- Al3 As2 Ga2 N3 (C2, monoclinic): PBEsol average volume per atom 14.7 Å3/atom
- hexagonal dipalladium silicide: HSE06 average volume per atom 14.0 Å3/atom; vs experimental value: volume = 13.94 Å³/atom (diffraction)
- AgBiTe₂ (silver bismuth ditelluride) (R3̄m, rhombohedral), neutral tellurium vacancy (VTe), 28-atom cell, from the pure elements: HSE06 (remark: doubtful: it includes the strain energy of another functional's geometry) formation energy E_f 1.75 eV
- HgSe (P42/mnm), Li substituting for Hg, 1 in 16: r2SCAN+D3(BJ)-ATM energy of substitution -1.09 eV
- N7 Na1 P4 (C2/c, monoclinic), antimony-for-phosphorus substitution (SbP) (site 1 of 2), 1 in 16: HSE06 unit-cell parameter a 12.47 Å, cell length b 8.595 Å, c lattice constant 5.203 Å, average nearest-neighbor distance at the 4-coordinate dopant site 1.931 Å, volumetric strain based on volume per atom 2.604 %
- Mg1 S4 Y2 (Cmc2₁, orthorhombic), neutral interstitial fluorine (Fᵢ), 42-atom cell, from the pure elements: r²SCAN formation energy E_f -1.88 eV
- Ge3 Ni1 Ti4 (I4/mcm, tetragonal), (101) surface plane, 11.0 Å film: HISS (remark: doubtful: it includes the strain energy of another functional's geometry) surface energy γ 1.75 J/m2
- Hg2SSe (I-42d), neutral Hg interstitial, 32-atom cell, from the pure elements: LDA (remark: doubtful: it includes the strain energy of another functional's geometry) formation energy E_f 1.84 eV
- Ag2 Bi1 K1 Na3 Sb1 (Pm, monoclinic): SevenNet-l3i5 (machine-learned potential) average volume per atom 29.8 Å3/atom
- MoP (P3m1), Ta substituting for Mo, 1 in 18: r²SCAN unit-cell parameter a 3.239 Å, c lattice constant 3.190 Å, average nearest-neighbor distance at the 6-coordinate dopant site 2.481 Å, volumetric strain based on volume per atom 0.523 %
- Au3 In4 Sn2 (I4̄m2, tetragonal), (100) surface plane, 4.6 Å film: HSEsol density of states within about 0.2 eV of the Fermi energy 0.452 states/eV per atom
- Ca3Y3As2PS3 (Cm): HISS longitudinal acoustic velocity (polycrystalline average) 5.894 km s⁻¹, polycrystalline transverse sound velocity 3.560 km s⁻¹, elastic Debye temperature θ_D 406.8 K
- Cr2 S4 Zr1, (001) thin film, about 11 Å thick (on the ordered crystal's own axes), with Te for the outermost S: HSE06 computed band gap 0.00 eV
- Al2 Co3 Fe1 (P4/mmm, tetragonal), neutral cobalt vacancy (VCo) (14-fold site), 24-atom cell, from the pure elements: PET-OMat-S (machine-learned potential) formation energy E_f 1.48 eV
- Ir2CoGe4 (C2/m), (110) surface, 9.8 Å film: PBEsol surface energy γ 1.63 J/m2
- Hf2Pt8AlNi5 (Cm), middle pair: PET-OMat-S (machine-learned potential) (remark: doubtful: the cells may differ in a second way, such as a distortion that only some of them made, so their differences needn't come from the stated change) energy change ΔE on forming the pair from isolated defects 1.282 eV